Formula  Symmetry  Case  observed  Theory  Cell volume per atom [Å3/atom]
TaV2  P63/mmc  no spin  TaV2 (Fd-3m): volume = 15.29 Å³/atom (diffraction)  r2SCAN+rVV10  15